| formula | symmetry | system | functional | remark | intrinsic resistivity at 300 K [μΩ·cm] | observed |
|---|---|---|---|---|---|---|
| AlB2-type yttrium diboride | - | (0001)-plane biaxial strain: -1.2% | r2SCAN | - | 14 | unstrained YB2 (P6/mmm): resistivity 39 μΩ cm (298 K) |
| RuPtAgGa | F-43m | on the lattice of RuPtAgAl | PBEsol | - | 21 | - |
| HfTaCN | P3m1, no. 156 | - | r2SCAN | - | 29 | - |
| VMoC | P3m1, no. 156 | - | PBEsol | - | 11 | - |
| body-centered cubic rubidium | - | (001)-plane biaxial strain: -1.6% | PBEsol | doubtful: the k-mesh, or the interpolation on it, may be too coarse | 15 | unstrained Rb (bcc, Im-3m): resistivity 13.1 μΩ cm (298 K) |
| AlB2-type titanium diboride | P6/mmm, no. 191 | under 4.5 GPa pressure | r2SCAN | - | 6 | TiB2 (P6/mmm) at ambient pressure: resistivity 6.7 μΩ cm (single crystal, 298 K, 16.5 and 90 deg to growth axis) |
| α-tantalum hemicarbide | - | under 3 GPa pressure | r2SCAN | - | 13 | Ta2C (P-3m1) at ambient pressure: resistivity 49 μΩ cm (293 K) |
| B2 YZn | Pm-3m, no. 221 | [001] axis strained by +3%, remaining dimensions unchanged | PBEsol | - | 63 | unstrained YZn (β' (ordered beta-brass type), Pm-3m): resistivity 30 μΩ cm (single crystal, 298 K, approximate value) |
| NiI | Fm-3m | - | r2SCAN | - | 17 | - |
| MoTiN2 | P-6m2, no. 187 | - | r2SCAN | - | 96 | - |
| B1 niobium monocarbide | - | under 5 GPa pressure | PBEsol | - | 16 | NbC (Fm-3m) at ambient pressure: resistivity 19 μΩ cm |
| ScAuGe | P6_3mc, no. 186 | under 5 GPa pressure | PBEsol | doubtful | 50 | ScAuGe (P63mc) at ambient pressure: resistivity 60 μΩ cm (polycrystal, 300 K) |